Calculated properties

- CdC₄N₂H₄Cl₂ (C2/m, #12): PET-OMat-S (machine-learned potential) V/N 14.2 Å³ per atom [measured: volume 12.78 Å³/atom (295 K, diffraction)]
- ZnYInGeN4 (C2): r2SCAN V/N 14.0 Å³ per atom